First-principles data

r2SCAN+rVV10 gives LuCmSe3 (space group Cmcm) a calculated electronic band gap of 0.80 eV.

hybrid DFT (HSE06) gives Ca2PbO4 (space group Pbam) a calculated electronic band gap of 2.75 eV. In experiments on Ca2PbO4 (Pbam), the band gap is 2.94 eV (orthorhombic, powder).

hybrid DFT (HSE06) gives RbCrF5 (space group Pmc2_1) a calculated electronic band gap of 3.39 eV.

DFT (r2SCAN) predicts that ordered Zr2CTe0.5Se0.5 (space group P-6m2) has a calculated electronic band gap of 0.00 eV.

hybrid DFT (HSE06) gives KPdUSe3 (space group Cmcm) a calculated electronic band gap of 0.66 eV.

DFT (r2SCAN) gives BaRh4B4 (space group P4_2/n) a calculated electronic band gap of 0.00 eV.

hybrid DFT (HSE06) gives Fr2NaGdF6 (space group Fm-3m) a calculated electronic band gap of 8.31 eV.

hybrid DFT (HSE06) predicts that Rb3Tl3CaCl8 (space group R-3m) has a calculated electronic band gap of 4.80 eV.

hybrid DFT (HSE06) predicts that RbLuBeSe3 (space group Cmcm) has a calculated electronic band gap of 2.96 eV.

DFT (r2SCAN) predicts that YMg2Pd4Sn (space group R-3m) has a calculated electronic band gap of 0.00 eV.

DFT (r2SCAN) predicts that Ca3Sc2ZrAs6 (space group C2/m) has a calculated electronic band gap of 0.00 eV.

r2SCAN+rVV10 gives AgPd2Br6 (space group C2/c) a calculated electronic band gap of 0.12 eV.